At the HSEsol level, trigonal TaNbMo2C2 (P3m1, No. 156) shows a computed VBM–CBM gap of 0.00 eV. At the hybrid DFT (HSE06) level, rhombohedral Li4BaP2 (R-3m, No. 166) (fixed Li4BaAs2 cell) shows a computed VBM–CBM gap of 1.44 eV. At the HSEsol level, hexagonal W6GeSi2 (P-62m, No. 189) shows a computed VBM–CBM gap of 0.00 eV. According to vdW-DF-cx, rhombohedral KHBr2 (R-3m, No. 166) has a computed VBM–CBM gap of 4.97 eV. At the BEEF-vdW level, alpha-magnesium sesquicarbide ((001) in-plane biaxial strain of -1.2%) shows a computed VBM–CBM gap of 1.91 eV. According to HISS, rock-salt ZnS (Fm-3m) has a computed VBM–CBM gap of 1.12 eV. In experiments on ZnS (zincblende, F-43m), the band gap is 3.7 eV (300 K). At the DD-PBE0 level, orthorhombic Sc2In3AlN6 (Cmmm, No. 65) shows a computed VBM–CBM gap of 1.61 eV. At the hybrid DFT (HSE06) level, orthorhombic Ag2CdSnS2Se2 (Fmm2, No. 42) shows a computed VBM–CBM gap of 0.93 eV. According to DFT (PBEsol), Lu2S3 (Fddd) (on the lattice of Y2S3) has a computed VBM–CBM gap of 1.72 eV. In experiments on unstrained Lu2S3 (R-3c), the band gap is 3.44 eV (295 K, optical absorption edge). According to hybrid DFT (HSE06), tetragonal Mg3RhCu2 (P4/mmm, No. 123) has a computed VBM–CBM gap of 0.00 eV. At the PBE0-1/3 level, rhombohedral lutetium oxyfluoride (R-3m, No. 166) shows a computed VBM–CBM gap of 8.47 eV. At the DFT (LDA) level, CsRbIn2O4 (I-4) shows a computed VBM–CBM gap of 1.78 eV.